Ni-Al compound Ni₇Al (Fm-3m), (100) surface by r2SCAN → specific surface energy 2.5 J/m2
indium titanium sulfide In₄TiS₄ (P2₁/c) by HSE06 → calculated smallest direct gap 1.59 eV
SnTlSbO₆ (P312), (10-12) surface by r2SCAN → specific surface energy 1.1 J/m2
sodium zinc phosphide NaZnP (P6₃/mmc) by the study of doping limits (r2SCAN, against HSE06's band edges) → p-type doping limit relative to the valence band maximum -0.32 eV, n-type doping limit below the conduction band minimum 0.08 eV
iron nickel silicide Fe₂NiSi₃ (Cmmm), (151) surface by r2SCAN → work function Φ 4.7 eV
sodium chromium oxide Na₃CrO₄ (P-42m) by r2SCAN (remark: the magnetic order is undecided) → maximum local moment m_max 0.77 μ_B, μ_0M 0.10 T, magnetic energy difference ΔE = E_other − E_FM (lowest-energy other order) -4 meV per magnetic atom
FePd6 (C2/m), (100) surface by r2SCAN → specific surface energy 1.9 J/m2
Sn₁₃AcLaBa₁₃O₄₂ (P1) by B3LYP → V/N 15 Å³/atom
thallium nickelate (TlNiO₃) (Pnma) by r2SCAN → V/N 11 Å³/atom; vs lab value: TlNiO3 (P21/c): volume = 10.66 Å³/atom (diffraction)
Th-Ni compound Th₂Ni₃ (Cmcm) by r2SCAN → ΔE_f -0.4 eV atom⁻¹
GaZnMgLiTe₄ (I-4) by HSE06+D3 → V/N 29 Å³/atom
Pt-Cu-Zn compound Pt₄Cu₅Zn (P4/m) by r2SCAN → G 59 GPa, Young's modulus 162 GPa
barium carbide Ba₂C₃ (C2/m) by r2SCAN → ΔE_f -0.1 eV atom⁻¹
In₁₅CuTe₈S₁₆ (Cm) by HSEsol → V/N 31 Å³/atom
copper(II) metasilicate (CuSiO₃) (P4/mbm) by r2SCAN+U+rVV10 → density 3.42 g cm⁻³, decomposition energy (negative if stable) 109 meV per atom
In₁₄BiAgLa₁₆O₄₈ (P-1) by r2SCANh → density 7.23 g cm⁻³